Simulation summary

With vdW-DF-C09, we obtain for ScBN2 [No. 187] a computed bandgap of 0.00 eV.

Calculations on AlGaV2Se8 [No. 5] (under biaxial strain of +1.5% in the (001) plane) with PBE0+D3(BJ)-ATM yield a computed bandgap of 1.61 eV.

With GW (G₀W₀@PBEsol), we obtain for InAl3N4 [No. 156] (uniaxially strained by -3.6% along [0001]) a computed bandgap of 2.92 eV.

Calculations on CaNiSi2O6 [C2/c] (-2% uniaxial strain along [001]) with GGA-PBE yield a total magnetic moment per atom of 0.20 Bohr magnetons per atom.

Calculations on V2TaMoP4 [No. 187] (under biaxial strain of -3% in the (0001) plane) with SCAN yield an electronic DOS in a window of about ±0.4 eV centered on the Fermi energy of 0.360 states/eV per atom.

Calculations on α-silicon nitride [No. 159] (under biaxial strain of -1.5% in the (0001) plane) with HSE06@PBE yield a computed bandgap of 6.39 eV. Experiment gives unstrained Si3N4 (P31c) an optical gap of 5.6 eV (powder, diffuse reflectance edge).

With PBE+D3(BJ), we obtain for RbGeBr2I [No. 123] (remark: doubtful: the gap is so narrow that the bands may be inverted) an average electron effective mass of 0.05 mₑ.

Calculations on ZrCo6Ge6 [No. 191] (under biaxial strain of +1% in the (0001) plane) with PET-MAD-S 1.6 (machine-learned potential) yield a total energy per atom referenced to zero strain of 2.615 meV atom⁻¹ and an average in-plane stress (tensile positive) of 3.176 GPa.

With r²SCAN, we obtain for Sn4Ge4SeTe7 [No. 8] a formation energy of -0.15 eV per atom.

With PW91, we obtain for LaN (lanthanum nitride) [No. 225] (in the unit cell of LaO) an electronic DOS in a window of about ±0.2 eV centered on the Fermi energy of 0.165 states/eV per atom, a mean Fermi speed of 3.810 10⁵ m/s, a G_VRH of 78.49 GPa, a Young's modulus (Voigt–Reuss–Hill average) of 203.0 GPa, a C11 of 290.9 GPa and a C12 of 99.70 GPa.

Calculations on SrMoO2S [No. 123] with GGA-PBE yield an electronic DOS in a window of about ±0.2 eV centered on the Fermi energy of 0.497 states/eV per atom.

With DFT-LDA, we obtain for InP (indium(III) phosphide) ([110] axis strained by -3%, remaining dimensions unchanged) a computed bandgap of 0.23 eV. As measured, unstrained InP (sphalerite, F-43m) has a band gap of 1.35 eV (at Γ).

Calculations on CoTiF6 [No. 225] (under biaxial strain of -4.5% in the (001) plane) with MACE-MPA-0 (machine-learned potential) (remark: not the ground state) yield a cell volume per atom of 14.2 A^3/atom.

With PBEsol+SOC, we obtain for a 2D sheet of GaAlO3 (remark: doubtful) a VBM depth below vacuum of 8.50 eV.

With HSE, we obtain for TiSiO4 [P2] (-3% uniaxial strain along [001]) a computed E_g^dir of 5.821 eV.

With SevenNet-l3i5 (machine-learned potential), we obtain for FeCoNi2B4 [No. 6] (uniaxially strained by -3.6% along [100]) a cell volume per atom of 8.0 A^3/atom.